First-principles data

- Zn<sub>4</sub>SeTe<sub>2</sub>S in Cm, #8, +1.6% axial strain along [001] at fixed cross-section: HSE06 computed band gap 1.76 eV
- W<sub>3</sub>Se<sub>2</sub>Te<sub>4</sub> in P3m1, #156, +1.6% axial strain along [1-100] at fixed cross-section: LDA (remark: doubtful: the gap is so narrow that the bands may be inverted) direction-averaged hole mass m<sub>h</sub> (harmonic mean) 0.634 mₑ
- IrTi<sub>3</sub> in Fm-3m, #225: HSE06 (remark: not the ground state) cell volume per atom 15.6 Å3/atom; vs measured: IrTi3 (Pm-3n): volume 15.71 Å³/atom (diffraction)
- Au<sub>2</sub>Ba in Cmmm, #65: PET-OMat-S (machine-learned potential) G<sub>VRH</sub> 15.38 GPa, modulus of elasticity (Hill average) 41.32 GPa, Poisson's ratio (Voigt–Reuss–Hill average) 0.343, polycrystalline longitudinal elastic wave velocity v<sub>l</sub> 2.538 km/s, v<sub>t</sub> (polycrystal) 1.240 km/s, Debye temperature from elastic wave velocities 134.3 K
- HgCd<sub>3</sub>S<sub>2</sub>Se<sub>2</sub> in R-3m, #166: N12 density of states N(E) averaged over approximately E<sub>F</sub> ± 0.2 eV 0.266 states/eV per atom
- Pt5PbP in P4/mmm: GAM C33 250.3 GPa, C44 36.74 GPa, Poisson's ratio (Voigt–Reuss–Hill average) 0.351, polycrystalline longitudinal elastic wave velocity v<sub>l</sub> 3.682 km/s, v<sub>t</sub> (polycrystal) 1.766 km/s, Debye temperature from elastic wave velocities 231.7 K
- Ni<sub>2</sub>TiO<sub>4</sub> (nickel orthotitanate) in Fd-3m, #227: MACE-MPA-0 (machine-learned potential) (remark: without LO-TO splitting) highest phonon wavenumber at q = 0 (without LO–TO splitting) 726 cm⁻¹
- SnGe<sub>5</sub>Pb<sub>2</sub> in Pmm2, #25: PBEsol computed band gap 0.00 eV
- Co<sub>4</sub>CO in Fdd2, #43: PBEsol crystal density 7.515 g cm⁻³, mean distance to the closest neighbouring atom 1.828 angstrom, a-axis lattice constant 8.305 angstrom, b 8.422 angstrom, unit-cell parameter c 6.665 angstrom, average distance from the O site to its 6 nearest neighbors 2.172 angstrom
- CdPrTlSe<sub>3</sub> in Cmcm, #63: PBEsol density of states N(E) averaged over approximately E<sub>F</sub> ± 0.4 eV 0.937 states/eV per atom, degree of spin polarisation around E<sub>F</sub> 99.97 %, maximum spin magnetic moment on a single atom 2.028 μ_B
- Bi<sub>2</sub>Zr<sub>3</sub>P in Cmcm, #63: PET-OMAD-S (machine-learned potential) (remark: without LO-TO splitting) highest phonon wavenumber at q = 0 (without LO–TO splitting) 325 cm⁻¹
- 1T-HfS2 in P-3m1: optB88-vdW computed band gap 0.94 eV; vs measured: band gap 1.9 eV
- SnCu<sub>2</sub>Te<sub>3</sub> in Cc, #9: r2SCAN density of states N(E) averaged over approximately E<sub>F</sub> ± 0.4 eV 0.183 states/eV per atom
- Sn<sub>2</sub>MoS<sub>2</sub>Se<sub>4</sub> in C2/m, #12: rev-vdW-DF2 net magnetic moment μ 0.07 Bohr magnetons per atom
- monteponite (cadmium oxide), ε_[001] = +2.25%, uniaxial: PET-OMAD-S (machine-learned potential) E(ε) − E(0) 2.502 meV per atom, uniaxial stress σ (positive in tension) 2.671 GPa
- Zr2WVS8 in Pmm2: HSE06+D3(BJ) maximum spin magnetic moment on a single atom 1.124 μ_B